* CaCN₂ (calcium cyanamide) in R-3m: GW (G0W0 from r²SCAN) computed band gap Eg 5.93 eV
* LiHg₂GaS₄ in I-42m: r2SCAN magnetic moment 0.00 μB per atom
* NaBi in P4/mmm: r²SCAN+rVV10 middle principal plasma frequency normalised by the highest 1
* Ba7Ga2(PO4)6 in R3: r2SCAN V/N 16.0 Å³ per atom
* LiTaO₃ (lithium tantalate) in Pnna: HSE06 computed band gap Eg 4.72 eV; vs lab value: LiTaO3 (R3c): band gap = 4.7 eV
* HgPbBi in P-6m2: r2SCAN density 11.35 g/cm³, decomposition energy ΔEd (compound minus competing phases) 67 meV per atom, E_coh per atom 1.79 eV/atom, density of states at the Fermi level 0.47 per eV per atom
* Ca₈Si₁₉O₄₀F₁₂ in P1: r2SCAN V/N 13.8 Å³ per atom
* SnSO₄ (stannous sulfate) in Pnma: r2SCAN frequency of the highest optical mode at q = 0 neglecting LO–TO splitting 1247 cm^-1, phonon frequency ω of the strongest Raman-active mode with 120 < ω < 400 cm⁻¹ 260 cm^-1, Raman efficiency of the most intense line between 120 and 400 cm⁻¹ 113.9 10⁻⁹ per cm and steradian, differential Raman cross-section per unit volume summed over all non-LO lines between 120 and 400 cm⁻¹ 201.5 10⁻⁹ per cm and steradian, fraction of the full spectrum's integrated Raman intensity due to the strongest line from 120 to 400 cm⁻¹ 26 %
* SrBi₃ in Pm-3m: r2SCAN bandwidth of hyperbolic dispersion 0.00 eV, C* (CIE L*C*h) 2, L* 89, a* 1, CIE 1976 colour parameter b* 1, lowest of the three principal plasma energies 6.56 eV
* ReAl₂ in I4/mmm: r2SCAN magnetic moment 0.28 μB per atom
* Cs₂NaAsO₄ in P2₁/m: r2SCAN formation energy from the elements -1.88 eV/atom
* ScRh₃ in Pm-3m: anisotropic Eliashberg theory in PBEsol anisotropic Eliashberg Tc 0.6 K
* MoTeSe in Pnma: r2SCAN clamped-ion dielectric permittivity ε(∞) 13.10, lowest optical phonon frequency ω_opt(Γ) 15 cm^-1, highest phonon frequency at Γ with the non-analytical term correction 323 cm^-1
* RbHf₂SbS₃ in Pm: PBE density 5.37 g/cm³, decomposition energy ΔEd (compound minus competing phases) -20 meV per atom, E_coh per atom 4.90 eV/atom, density of states at the Fermi level 0.32 per eV per atom
* Cu3NbSe3S in R3m: HSE06 computed band gap Eg 2.23 eV
* AlWO4 in C2/m: r²SCAN+D4 with independent particles and r²SCAN+D4's gap ε∞ (IPA) 5.99
* BaTiF₆ (barium hexafluorotitanate) in R-3m: r2SCAN magnetic moment 0.00 μB per atom
* Cu2Al2Si3P7 in C2: r²SCAN, at 300 K with vibrations equilibrium volume at 300 K (r2SCAN + phonons) 18.69 Å³ per atom
* BiVO4 in P4/nbm: r2SCAN formation energy from the elements -2.06 eV/atom
* Ba₂PtIrN₂ in P4/mmm: PBEsol V/N 20.9 Å³ per atom
* ThSbTe in Immm: r²SCAN+rVV10 density 8.18 g/cm³, decomposition energy ΔEd (compound minus competing phases) 60 meV per atom, E_coh per atom 5.05 eV/atom
* LaCuSi₃ in I4mm: anisotropic Eliashberg theory in PBEsol anisotropic Eliashberg Tc 2.6 K
* Hf₃Zr₃TcBi₂ in P-62m: r2SCAN density 10.94 g/cm³, E_coh per atom 5.57 eV/atom, density of states at the Fermi level 0.844 per eV per atom
* LiF (lithium fluoride) in Cmc2₁: r2SCAN static dielectric constant ε0 4.3; vs lab value: LiF (cubic, Fm-3m): static permittivity = 8.9
* cubic CsSnBr3 in Pm-3m: r²SCAN+rVV10 static dielectric constant ε0 61.0
* KSn₂As₂ in P6₃/mmc: r²SCAN+rVV10 formation energy from the elements -0.37 eV/atom
* Mg₆SbPN₂ in I4/mmm: HSE06 computed direct gap Eg^dir 1.63 eV, computed fundamental gap including spin–orbit effects 1.55 eV
* CuTe (copper monotelluride) in P6₃/mmc: r2SCAN V/N 20.5 Å³ per atom; vs lab value: CuTe (Pmmn): volume = 21.37 Å³/atom (diffraction)
* kesterite-type CZTS: r²SCAN+rVV10 electron band mass 0.14 m_e
* NaCdAs in Pca2₁: r2SCAN density 4.53 g/cm³, E_coh per atom 2.12 eV/atom
* KSrAs in P4/nmm: r²SCAN+rVV10 density 2.99 g/cm³, decomposition energy ΔEd (compound minus competing phases) 60 meV per atom, E_coh per atom 2.93 eV/atom
* Ni₂BeZn₂ in I4/mmm: r2SCAN density 7.82 g/cm³, decomposition energy ΔEd (compound minus competing phases) 37 meV per atom, E_coh per atom 3.49 eV/atom, density of states at the Fermi level 0.32 per eV per atom